TiTl₃Sb₃S₈ [R3̄m, rhombohedral] by r²SCAN+rVV10 shifted to the HSE06 gap → zero-frequency electronic refractive index 3.91, optical permittivity ε_opt 15.3, refractive index at a wavelength of 589 nm 3.45, long-wavelength Δn 0.520, double refraction for 589 nm light 1.340, photon energy hν at the 1 per micron onset of direct absorption 1.18 eV
UCdNa₂Br₈ [P2/m, monoclinic] by r²SCAN+U shifted to the HSE06 gap → zero-frequency electronic refractive index 1.82, optical permittivity ε_opt 3.30, refractive index at a wavelength of 589 nm 1.86, long-wavelength Δn 0.071, double refraction for 589 nm light 0.082, reciprocal dispersive power 24
rozenite (FeSO₄·4H₂O) by r²SCAN+U+rVV10 → E_f -1.28 eV per atom; vs expt.: formation enthalpy = -2129 kJ/mol for FeH8SO8 (at 298 K)
Mg₂TiO₅B [Pbam, orthorhombic] by r²SCAN+U → magnetic moment per atom 0.00 μB per atom
C₁₃H₉NOS [P2₁, monoclinic] by r²SCAN+rVV10 → electron effective mass for density of states calculations 13 mₑ, Nc at 300 K 1.2e+21 per cm³, energy difference between the first and second conduction bands 0.00 eV, effective mass (holes) 5.3 mₑ, density of states effective mass of holes 6.9 mₑ, effective DOS Nv (T = 300 K) 4.5e+20 per cm³
Au₅Pt₂Ba₄ [P2/m, monoclinic] by r2SCAN → E_f -0.78 eV per atom
Y₂SiO₅ [P2₁/c, monoclinic] by r2SCAN → bulk modulus 151 GPa; vs expt.: Y2SiO5 (X2, C2/c): bulk modulus = 108 GPa (ceramic)
FrRb2HgF6 [P21/c] by r2SCAN → V/N 22.2 A^3/atom
Cu5Au2Zn4 [C2/m] by r2SCAN → per-atom electron population of the occupied Cu(3d) states 9.8, DOS-weighted average of E − EF over occupied Cu 3d states -3.08 eV, per-atom electron population of the occupied Au(5d) states 9.8, DOS-weighted average of E − EF over occupied Au 5d states -5.28 eV, per-atom electron population of the occupied Zn(3d) states 10, DOS-weighted average of E − EF over occupied Zn 3d states -7.82 eV
AuZn [P2/m] by r2SCAN → imaginary part of the dielectric constant due to interband transitions at 3 eV 10, imaginary part of the dielectric constant due to interband transitions at 5 eV 3.5
BaPbI [R-3m] by r²SCAN+rVV10 → V/N 43.4 A^3/atom
RhAsP [P2₁/c, monoclinic] by r2SCAN → rate of change of the band gap with pressure 11.8 meV/GPa, computed band-gap deformation potential dE_g/d ln V -1.92 eV, computed volume deformation potential of the minimum direct band gap -2.67 eV, modulus of hydrostatic compression 162 GPa